1. Zr₄NbO₁₀ (zirconium niobium oxide) [Immm, no. 71]: r²SCAN atomic volume 10.8 A^3/atom
2. platinum: GGA-PBE atomic volume 15.6 A^3/atom [experiment: volume 15.08 Å³/atom (diffraction)]
3. ordered Ge₀.₂₅Si₀.₇₅O₂ [P3, no. 143]: GGA-PBE atomic volume 16.7 A^3/atom
4. PbSi₅C₅Sn [P3m1, no. 156]: GGA-PBEsol atomic volume 13.9 A^3/atom
5. NaLaSn₂O₆ (sodium lanthanum tin oxide) [I4̄2m, no. 121]: BLYP atomic volume 14.1 A^3/atom
6. YGaN₂ (yttrium gallium nitride) [P4/mmm, no. 123]: PET-OMat-S (machine-learned potential) atomic volume 12.8 A^3/atom
7. ordered SnS₁.₅Se₀.₅ [P3m1, no. 156], -1% biaxial strain parallel to (0001): PBE+D3(BJ) atomic volume 23.1 A^3/atom
8. Ce₂S₂Te [P3̄m1, no. 164]: GGA-PBE atomic volume 28.8 A^3/atom
9. SnGe₅ (tin germanide) [P3m1, no. 156], under 3 GPa: GFN1-xTB (tight binding) atomic volume 24.5 A^3/atom
10. scheelite-type strontium tungstate, under 2.5 GPa: MACE-MPA-0 (machine-learned potential) atomic volume 14.9 A^3/atom
11. nickel tantalate [P1̄, no. 2], -2% biaxial strain parallel to (001): GGA-PBEsol atomic volume 11.9 A^3/atom [experiment: unstrained NiTa2O6 (P42/mnm): volume 11.33 Å³/atom (diffraction)]
12. HfMoSeTe₃ [P3m1, no. 156]: rev-vdW-DF2 atomic volume 26.3 A^3/atom
13. HfTaCSn [P3m1, no. 156]: GGA-PBEsol atomic volume 19.0 A^3/atom
14. Mo₂S₂SeTe [P3m1, no. 156]: PBE+D3(BJ) atomic volume 19.3 A^3/atom
15. intermetallic CoAg₂Al₃ [P3m1, no. 156], uniaxial strain ∥ [11̄00]: -3%: EAM (force field) (remark: doubtful: it relaxed to a cell whose proportions differ from the given one's by over 8%) atomic volume 15.7 A^3/atom
16. LiV2O4 [Fd-3m], started as Fd-3m: MACE-MPA-0 (machine-learned potential) atomic volume 11.0 A^3/atom [experiment: volume 10.00 Å³/atom (295 K, diffraction)]
17. BaMgZrTiO₆ [F4̄3m, no. 216]: MACE-MPA-0 (machine-learned potential) atomic volume 13.4 A^3/atom
18. SiPCl [P1, no. 1], uniaxial strain ∥ [001]: +0.8%: PBE+D3(BJ) (remark: doubtful: it relaxed to a cell whose proportions differ from the given one's by over 8%) atomic volume 25.6 A^3/atom
19. ordered Sn₀.₅Si₀.₅ [F4̄3m, no. 216]: PBE+D3 atomic volume 28.0 A^3/atom
20. TiSiC₂ [P3m1, no. 156], +1.2% biaxial strain parallel to (0001): GGA-PBE atomic volume 12.0 A^3/atom
21. AlP2N3 [Fmm2]: rVV10 atomic volume 11.8 A^3/atom
22. K2Zn2Cr2O7 [Pnn2]: PBE+U atomic volume 17.6 A^3/atom
23. AuAlS₂ (gold aluminum sulfide) [C2/m, no. 12]: GGA-PBE atomic volume 18.0 A^3/atom
24. WHfTe₄ (tungsten hafnium telluride) [P6̄m2, no. 187]: rev-vdW-DF2 atomic volume 27.5 A^3/atom